First-principles data

| Formula | Space group | System | Functional | Remark | Result | measured |
|---|---|---|---|---|---|---|
| PtCoO2 | R-3m | delafossite structure | RPBE | - | lattice constant a 2.881 Å; lattice constant c 18.020 Å | a = 2.82, c = 17.8 Å (delafossite) |
| polar orthorhombic (Pca21) ZrO2 with N on 1.56% of the anion sites and Cl on 1.56% of the anion sites | - | supercell of Zr32O62NCl, σ_ij = 0 for all components | r2SCAN+rVV10 | - | effective coordination number of Zr 6.7; mean bond length of Zr 2.150 Å; effective coordination number of O 3.4; mean bond length of O 2.149 Å; effective coordination number of N 3.8; mean bond length of N 2.108 Å | - |
| the gas-phase abstraction Rh(EtCp)(chd) + Br → Rh(cyclo[C(CHCH3)CHCHCHCH])(chd) + HBr | - | chd: 1,3-cyclohexadiene | ωB97X-D3(BJ) | - | reaction entropy at 298 K and 1 bar 43.5 J/(mol K); zero-point contribution to the reaction enthalpy -22.2 kJ/mol | - |
| Si | Fd-3m | Si-site Mn at a perfect (undissociated) screw dislocation, Burgers vector 1/2⟨110⟩, line along ⟨110⟩, core structure: glide set, reconstructed with a double period, one defect per 15.4 Å of line | r2SCAN | this method missed its lab check | binding energy to the dislocation (positive if they attract, charge 0) 1.38 eV | - |